Crystal, Space group, System, Theory, Remark, Result, measured
rhombohedral CoAsO3, R3c, "(0001) in-plane biaxial strain of +3%, no out-of-plane cell relaxation", GGA-PBEsol, -, mean nearest-neighbor separation 1.924 angstrom; distance from oxygen to the furthest atom in its first coordination sphere 1.973 angstrom, -
ordered WTe0.5Se1.5, -, freestanding sheet, HSE, doubtful, E_vac − E_CBM 3.6 eV, -
tetragonal PbHfO3, P4mm, -, optB88-vdW, -, lowest ω_opt(Γ) (< 0 if imaginary) -48.16 cm⁻¹, -
hexagonal ordered W0.5Mo0.5Se2, P-6m2, "(0001) in-plane biaxial strain of +1.5%, no out-of-plane cell relaxation", HSE06@PBE, -, calculated band gap E_g 1.2 eV, "W0.5Mo0.5Se2 (monolayer, P63/mmc): optical gap = 1.65 eV (monolayer, 12 K, photoluminescence)"